## Nb2GaC (R-3m)
PET-MAD-S 1.6 (machine-learned potential) results
volume: 14.5 Å^3/atom

## C2InSc4Si (#187), using the Sc4InGeC2 cell parameters
HSE12s results
mean density of states in a window of roughly ±0.2 eV centred on EF: 0.228 states/eV per atom

## Hf2MoPt (#123)
DFT (PBEsol) results
calculated energy gap: 0.00 eV

## AlAs2Ga (#10)
TASK results
calculated energy gap: 0.59 eV

## AgCd2InS4 (#121), under biaxial strain of -4.5% in the (001) plane
HLE16 results
calculated minimum direct band gap: 2.088 eV

## GeHf2 (#140), +0.5% [110] uniaxial strain
r2SCAN+SOC results
volume: 19.2 Å^3/atom

## half-Heusler RhScTe, under biaxial strain of +1.5% in the (001) plane
PET-MAD-S 1.6+D3(BJ) (machine-learned potential) results
remark: without LO-TO splitting
highest-frequency Γ mode without LO–TO splitting: 231 cm-1

## La2YRh3C6 (C2)
hybrid DFT (HSE06) results
calculated energy gap: 0.00 eV

## AlCuPtTi (#216)
r2SCAN+rVV10 results
volume: 14.2 Å^3/atom

## Nb2TaTi (#47)
DFT-LDA results
volume: 16.8 Å^3/atom

## NaGaO2 (sodium gallate) (#122), under biaxial strain of -1% in the (100) plane
DFT (r2SCAN) results
volume: 12.7 Å^3/atom
observed: unstrained NaGaO2 (Pna21): volume 13.12 Å³/atom (diffraction)

## AlCl2CrO2 (#25)
r2SCAN+D3(BJ)+SOC results
calculated energy gap: 1.96 eV

## Cu3P2 (P-4m2)
BEEF-vdW results
volume: 14.3 Å^3/atom

## Ba2Cl2O2Zn (#12)
SevenNet-l3i5 (machine-learned potential) results
lowest Γ-point phonon frequency excluding acoustic modes (imaginary reported as negative): 58.73 cm-1

## CoIn2Ni2 (#156)
WC results
remark: doubtful: it includes the strain energy of another functional's geometry
ΔEf: 0.08 eV atom⁻¹

## rock-salt BaSe (Fm-3m)
GAM results
average high-frequency dielectric constant: 4.957
static refractive index n(0) averaged over directions: 2.227
birefringence Δn (ne − no): 0.000
observed: electronic permittivity 4.97 (rock-salt), refractive index 2.268 (cubic, at 589 nm, 298 K)